We ran HSE06 on Sr₂CoCu in R3m (remark: doubtful) and found that its enthalpy of formation is 0.11 eV per atom.
We ran PET-MAD-S 1.6 (machine-learned potential) on SrSnF6 in Fm-3m and found that its enthalpy of formation is -3.33 eV per atom.
When YTlSSe in P6̄m2 is calculated with r2SCAN, the enthalpy of formation is -1.69 eV per atom.
When MgScAlO₄ in Imma is calculated with LAK (remark: doubtful: it includes the strain energy of another functional's geometry), the enthalpy of formation is -3.40 eV per atom.
When ordered Ni₅Si₀.₅Ge₀.₅ in P1̄ is calculated with WC (remark: doubtful: it includes the strain energy of another functional's geometry), the enthalpy of formation is -0.23 eV per atom.
We ran PBEsol on K₃YLu₂Te₆ in C2/m and found that its enthalpy of formation is -1.34 eV per atom.
We ran r2SCAN on Zn5SSe3Te in R3m and found that its enthalpy of formation is -0.48 eV per atom.
When Li3Au4Zn in P4/mmm is calculated with PET-MAD-S 1.6 (machine-learned potential), the enthalpy of formation is -0.47 eV per atom.
We ran HSE06 on In8SnPb in C2/m and found that its enthalpy of formation is 0.02 eV per atom.
When NaNbS3 in Amm2 is calculated with PET-OMAD-S (machine-learned potential), the enthalpy of formation is -0.89 eV per atom.
When C5Ge2Si3 in Imm2 is calculated with LDA, the enthalpy of formation is 0.69 eV per atom.
When ZrNb₂C₂ in Immm is calculated with WC (remark: doubtful: it includes the strain energy of another functional's geometry), the enthalpy of formation is -0.73 eV per atom.
We ran LDA on ordered Ge₀.₅Sn₀.₅S₀.₅Se₀.₅ in R3̄m (remark: doubtful: it includes the strain energy of another functional's geometry) and found that its enthalpy of formation is -0.32 eV per atom.
When Ni₅Ag₃ in Cmmm is calculated with r2SCAN, the enthalpy of formation is 0.32 eV per atom.
When Ga₃AlN₃Sb in R3m is calculated with r²SCAN+D3(BJ) (remark: doubtful: it includes the strain energy of another functional's geometry), the enthalpy of formation is -0.57 eV per atom.
When NiCu2 in C2/m is calculated with PBEsol, the enthalpy of formation is 0.02 eV per atom.
We ran r²SCAN+D3(BJ) on Ag5Sn in R32 and found that its enthalpy of formation is 0.00 eV per atom.
We ran LDA on Cs₂CaMnBr₆ in P3̄m1 (remark: doubtful: it includes the strain energy of another functional's geometry) and found that its enthalpy of formation is -2.02 eV per atom.
When SrSi2 (I41/amd) is measured, the formation enthalpy is -120.9 kJ/mol (298 K, Knudsen effusion mass spectrometry and weight loss). When SrSi₂ in P6₃mc is calculated with optB88-vdW, the enthalpy of formation is -0.39 eV per atom.
When BaSrPdAl in R3m is calculated with optB86b-vdW, the enthalpy of formation is -0.46 eV per atom.
When FrPtF₆ in R3̄m is calculated with vdW-DF-cx (remark: doubtful: it includes the strain energy of another functional's geometry), the enthalpy of formation is -1.79 eV per atom.
When ordered CaCd₀.₅Zn₀.₅Te₂ in I4̄ is calculated with LDA (remark: doubtful: it includes the strain energy of another functional's geometry), the enthalpy of formation is -0.81 eV per atom.
When Zr₆GaSi in P6̄m2 is calculated with PET-OMat-S (machine-learned potential), the enthalpy of formation is -0.33 eV per atom.
When Ba₃Hf₂ZrO₉ in P3̄m1 is calculated with SevenNet-0 (machine-learned potential), the enthalpy of formation is -3.37 eV per atom.